Calculated properties

Task: estimate the PBEsol result for AlN: AlN with 3 H added, in charge state +1, structure 78eaf9.
Answer: energy from the start 0.77 eV

In experiments on PtO2 (P-3m1), the band gap is 1.3 eV (film, optical).
Q: What does DFT-HSE06 give for alpha-platinic oxide [No. 164]?
A: The calculated band gap is 2.99 eV.